DFT results

When AlGaN₂ (space group P3m1, no. 156) (P3m1 order with 33% unlike pairs) is calculated with PBE+D3, the calculated energy gap is 2.5 eV. When TaW4C5 (space group P-6m2) is calculated with DFT-PBE, the atomic volume is 11 Å³ per atom. We ran DFT-PBEsol on Ti₂SrBaO₆ (space group P4/mmm, no. 123) (+1.2% biaxial strain in the (110) plane) and found that its electron effective mass is 0.56 m₀. When a sheet of HSnPO3 is calculated with DFT-PBEsol (remark: doubtful), the b is 6.139 Å. When Pb₂Ru₃La (space group P6/mmm, no. 191) (at 1.5 GPa) is calculated with vdW-DF2, the density of states within about 0.2 eV of the Fermi energy is 1.120 states/eV per atom, the degree of spin polarisation around E_F is -6.33 % and the largest on-site spin moment is 0.087 μB. When Co4HfZrSi4 (space group C2/m) (+2% uniaxial strain along [100]) is calculated with DFT-PBEsol, the calculated energy gap is 0.0 eV. When MoWC (space group P3m1, no. 156) (-1.5% uniaxial strain along [1-100]) is calculated with PET-OMat-S (machine-learned potential), the strain-induced change in total energy is 3.530 meV per atom and the longitudinal stress in uniaxial tension (+) or compression (−) is -5.886 GPa. We ran HSE06@PBE on WMoS4 (space group Pmma) (on the lattice of WMoSe4) and found that its calculated energy gap is 1.1 eV. Experimentally, unstrained WMoS4 (alloy, P63/mmc) has a band gap of 1.4 eV (photoluminescence at ambient conditions). When Zr₂SrPbO₆ (space group Amm2, no. 38) is calculated with HSE06@PBE, the calculated energy gap is 5.0 eV. We ran DFT-r2SCAN on CuCsRbBr₄ (space group I4̄m2, no. 119) and found that its atomic volume is 39 Å³ per atom. When Be₂RbBO₃F₂ (space group R32, no. 155) is calculated with DFT-PBE, the density is 2.804 g/cm³, the average nearest-neighbor distance is 1.624 Å, the a is 4.475 Å, the c lattice constant is 20.52 Å and the mean distance between the rubidium site and the 6 closest atoms is 2.892 Å. Experiment gives Be2RbBO3F2 (R32) a = 4.434, c = 19.758 Å (R32, single crystal, X-ray diffraction). When CoPb2TeO6 (space group Fm-3m) (+3% biaxial strain in the (001) plane) is calculated with DFT-PBEsol (remark: not the ground state), the total magnetic moment per atom is 0.3 μ_B/atom.